First-principles data

PET-MAD-S 1.6 (machine-learned potential) predicts that monoclinic BaSr3F8 [C2/m] has an E_form of -4.25 eV atom⁻¹. HSE06@PBE gives orthorhombic Ga2AlAs2Sb [Imm2] (uniaxial strain ε = -2.25% along [100]) a computed bandgap of 1.01 eV. PBE predicts that rhombohedral Pb2HfZrO6 [R3m] (biaxial ε∥ = +1.2%, (11-20) plane) has an out-of-plane strain normal to (11-20) of -0.878 %. PBE gives monoclinic PbCdTe2 [C2/m] (biaxial ε∥ = -1.5%, (001) plane) a volume per atom of 31.2 Å³/atom. PBEsol predicts that rhombohedral Ag3Cu3GaSb [R3m] has an E_form of 0.13 eV atom⁻¹. MACE-MPA-0 (machine-learned potential) predicts that hexagonal Y4P2O3 [P-6m2] has a lowest zone-center optical phonon frequency (negative if imaginary) of -26.44 cm-1. TPSS gives hexagonal Zr2Al3C4 [P6_3/mmc] a near-Fermi-level density of states (DOS, window half-width ≈ 0.4 eV) of 0.111 states/eV per atom. optB88-vdW predicts that monoclinic NbTiWSi6 [P2] has a near-Fermi-level density of states (DOS, window half-width ≈ 0.2 eV) of 0.358 states/eV per atom. Experimentally, MgZnO2 (alloy, P63mc) has a band gap of 4.5 eV (film). HSE06@PBE gives MgZnO2 [Cm] a computed bandgap of 3.87 eV. EAM (force field) predicts that trigonal CoPtCu [P3m1] (biaxial ε∥ = -0.8%, (0001) plane) has a volume per atom of 12.3 Å³/atom. PBE predicts that tetragonal LaFe2Ge2 [I4/mmm] has a volume per atom of 17.4 Å³/atom. PET-OMAD-S (machine-learned potential) gives tetragonal CuIn2Sn2 [I4/mmm] an elastic tensor component C44 of 5.28 GPa. r²SCAN predicts that orthorhombic Mg6SeTe5 [Cmmm] (+2.4% biaxial strain parallel to (001), zero out-of-plane strain) has a total energy per atom referenced to zero strain of 10.06 meV per atom and a mean in-plane stress (negative in compression) of 2.459 GPa. PET-MAD-S 1.6 (machine-learned potential) gives rhombohedral ZnBiF6 [R-3] (uniaxial strain ε = -2.4% along [0001]) (remark: doubtful: it relaxed to a cell whose proportions differ from the given one's by over 8%) a total energy per atom referenced to zero strain of 1.041 meV per atom and a uniaxial stress (tension positive) of -0.906 GPa. r²SCAN predicts that rhombohedral Fe3NO4F3 [R3] has a magnetic moment per atom of 0.00 μB per atom. SevenNet-0 (machine-learned potential) gives orthorhombic Pb3SSe2 [Immm] (biaxial ε∥ = +1.2%, (001) plane) a volume per atom of 29.5 Å³/atom. HSE06@PBE predicts that tetragonal WMoO6 [P4/n] (biaxial ε∥ = +1%, (001) plane) has a computed bandgap of 1.87 eV. PBEsol predicts that rhombohedral Hg2PF [R3m] (under an applied pressure of 1.5 GPa) has a volume per atom of 22.2 Å³/atom. LDA predicts that a 2D sheet of Mo2SeS3 has a conduction-band effective mass of 0.52 m₀. PBE predicts that tetragonal NaBiZr2O6 [P4/mmm] has a volume per atom of 14.2 Å³/atom. Stillinger-Weber (force field) gives tetragonal CdZnS2 [P-4m2] a volume per atom of 22.2 Å³/atom. PBEsol gives trigonal CoIr [P-3m1] a density of 16.68 g/cm3, a nearest-neighbor distance averaged over all atoms of 2.489 angstrom, a lattice constant a of 2.647 angstrom, a cell parameter along the c axis of 8.242 angstrom and an average nearest-neighbor distance at the 12-coordinate Co site of 2.568 angstrom. r2SCAN+rVV10 gives trigonal SnNb2S6 [P-3m1] a lowest zone-center optical phonon frequency (negative if imaginary) of 25.33 cm-1. LDA predicts that rock-salt MgSe [Fm-3m] has a volume per atom of 20.2 Å³/atom. Measurements on unstrained AlN (2H, P63mc) find a static permittivity of 8.5. PBEsol predicts that w-AlN (+1.5% biaxial strain parallel to (0001), zero out-of-plane strain) has a static εr of 9.0. HSE06 gives InScAl2O6 [P21/c] (-0.5% biaxial strain in the (001) plane) a computed bandgap of 3.55 eV. PBE predicts that orthorhombic Cu5NiSn2 [Pmm2] (uniaxial strain ε = +0.8% along [010]) has a volume per atom of 14.3 Å³/atom. In experiments on PBr3 (Pnma), the density is 3.47 g/cm³ (from unit cell). r2SCAN+D3(BJ) predicts that hexagonal PBr3 [P6_3] has a density of 3.368 g/cm3, a nearest-neighbor distance averaged over all atoms of 2.237 angstrom, a lattice constant a of 6.644 angstrom, a cell parameter along the c axis of 6.982 angstrom and an average distance from the Br site to its first coordination shell of 2.237 angstrom. RPBE gives monoclinic AgCrO2 [P2/m] a hole effective mass (harmonic mean over directions) of 2.677 m₀ and a maximum site-projected spin moment of 2.583 μB. LDA gives monoclinic In3Ga2As5 [Cm] (-3% biaxial strain parallel to (100), zero out-of-plane strain) a total energy per atom referenced to zero strain of 23.35 meV per atom and a mean in-plane stress (negative in compression) of -5.220 GPa. PBE+D3(BJ) predicts that trigonal BiAsTe2 [P3m1] has an E_form of -0.08 eV atom⁻¹. r²SCAN gives PdAu3 [I4/mmm] (-0.75% uniaxial strain along [001]) a lattice constant a of 4.142 angstrom, a cell parameter along the c axis of 7.867 angstrom, a density of 17.16 g/cm3, a nearest-neighbor distance averaged over all atoms of 2.856 angstrom, a minimum first-shell coordination distance d_min of Pd of 2.856 angstrom and a longest Pd–neighbour distance in the first coordination sphere of 2.929 angstrom.